| formula | space group | method | shear modulus of a randomly oriented polycrystal [GPa] | orientation-averaged Young's modulus [GPa] | Poisson's ratio (polycrystalline average) | C11 [GPa] | C12 [GPa] | C13 [GPa] | experiment |
|---|---|---|---|---|---|---|---|---|---|
| Rh | Fm-3m | revPBE | 146 | 366 | 0.251 | 392 | 171 | 171 | shear modulus 153 GPa, Young's modulus 380 GPa (fcc), Poisson's ratio 0.26 (polycrystal, 295 K), C11 412.6 GPa (single crystal, 300 K), C12 194 GPa (fcc, 300 K) |
| face-centered cubic Ir | - | BLYP | 179 | 447 | 0.247 | 493 | 196 | 196 | shear modulus 209.86 GPa, Young's modulus 520 GPa (291 K), Poisson's ratio 0.262 (A1 (fcc)), C11 580 GPa (single crystal, 300 K), C12 242 GPa (fcc, 298 K) |
| AlB2-type ZrB2 | - | PBE | 231 | 524 | 0.135 | 562 | 57.2 | 122 | shear modulus 220 GPa (ceramic), Young's modulus 500 GPa (ceramic, 298 K, hot-pressed, transverse direction, some anisotropy, pulse-echo), Poisson's ratio 0.11 (polycrystal), C11 567.8 GPa (single crystal, 300 K), C12 57 GPa (hexagonal), C13 121 GPa (hexagonal) |
| bütschliite K2CaC2O6 | - | optB86b-vdW | 22.8 | 59.8 | 0.311 | 128 | 42.0 | 32.4 | - |
| orthorhombic TiOCl | Pmmn, No. 59 | r²SCAN0 | 21.8 | 52.8 | 0.212 | 110 | 31.8 | 7.0 | - |
| orthorhombic Mn2BiO5 | Pbam, No. 55 | r²SCAN+D3 | 76.4 | 197 | 0.288 | 173 | 112 | 95.4 | - |
| orthorhombic CuCs2Cl4 | Pnma, No. 62 | vdW-DF-cx | 4.89 | 13.1 | 0.335 | 23.4 | 5.5 | 10.2 | - |
| SnZr2C MAX phase | - | vdW-DF3-opt2 | 84.8 | 211 | 0.242 | 235 | 68.4 | 94.4 | Young's modulus 178 GPa |
| cubic Ru4LaP12 | Im-3, No. 204 | PBE0 | 113 | 283 | 0.247 | 327 | 116 | 116 | - |
| monoclinic WZnO4 | P2/c, No. 13 | SCAN | 53.9 | 146 | 0.353 | 249 | 119 | 128 | - |
| rock-salt NbC | - | PBE | 205 | 502 | 0.223 | 662 | 122 | 122 | shear modulus 182 GPa, Young's modulus 580 GPa, Poisson's ratio 0.229, C11 620 GPa (rock salt, single crystal), C12 200 GPa (rock salt, single crystal) |
| PrFe4P12 | Im-3 | PBE+D3 | 126 | 304 | 0.204 | 352 | 80.6 | 80.6 | - |
| chalcopyrite AlCuS2 | - | revTPSS | 32.7 | 86.9 | 0.330 | 111 | 69.4 | 72.9 | - |
| C15 TaV2 | Fd-3m | OFR2 | 34.0 | 96.7 | 0.424 | 268 | 184 | 184 | shear modulus 47.8 GPa (10 K, resonant ultrasound spectroscopy), Poisson's ratio 0.375 (300 K, resonant ultrasound spectroscopy); TaV2 (alloy, Im-3m): Young's modulus 143.8 GPa (295 K, resonant ultrasound spectroscopy) |
| rock-salt ZrC | Fm-3m | vdW-DF3-opt2 | 168 | 406 | 0.207 | 488 | 102 | 102 | shear modulus 172 GPa (single crystal, 298 K, carbon-deficient, C/Zr 0.89-0.94), Young's modulus 402 GPa (before irradiation), Poisson's ratio 0.19 (cubic), C11 472 GPa (single crystal, 298 K, carbon-deficient, ZrC0.89 to ZrC0.94), C12 98.7 GPa (cubic, single crystal, 298 K) |
| baryte (BaSO4) | - | SCAN | 24.8 | 65.4 | 0.321 | 102 | 53.4 | 36.5 | shear modulus 23.8 GPa (barite), Young's modulus 57.8 GPa (barite, polycrystal, natural massive barite), Poisson's ratio 0.31 (barite) |
| scheelite-type MoBaO4 | I41/a, No. 88 | vdW-DF3-opt2 | 25.9 | 68.4 | 0.322 | 98.0 | 57.8 | 45.7 | - |
| ZB GaAs | - | MS2 | 47.2 | 116 | 0.226 | 114 | 48.8 | 48.8 | shear modulus 46.6 GPa, Young's modulus 119 GPa (single crystal), Poisson's ratio 0.24, C11 118.1 GPa, C12 53.8 GPa (cubic, single crystal) |
| Ni3V2O8 | Cmce | PBE | 62.4 | 162 | 0.294 | 204 | 86.7 | 88.8 | - |
| AlTa4C3 MAX phase | - | revPBE+D3 | 166 | 410 | 0.232 | 470 | 162 | 159 | shear modulus 132 GPa (β, 413 MAX phase), Young's modulus 324 GPa (β, 413 MAX phase), Poisson's ratio 0.23 (β) |
| crednerite MnCuO2 | - | r²SCAN+rVV10 | 45.1 | 122 | 0.351 | 140 | 63.3 | 99.8 | - |
| scheelite WCaO4 | - | PBE+D3 | 35.2 | 91.9 | 0.305 | 142 | 61.0 | 45.8 | shear modulus 37 GPa, Young's modulus 96 GPa, Poisson's ratio 0.31 (tetragonal, 293 K, Hill average of single-crystal elastic constants), C11 143 GPa (single crystal, 293 K), C12 62.6 GPa (tetragonal, single crystal, 298 K), C13 56.17 GPa (300 K, ultrasound velocities) |
| scheelite-type WBaO4 | - | r²SCAN+D3 | 26.9 | 71.1 | 0.320 | 102 | 60.9 | 46.0 | - |
| rhombohedral CrPdO2 | R-3m, No. 166 | BLYP | 63.8 | 168 | 0.318 | 210 | 87.0 | 113 | - |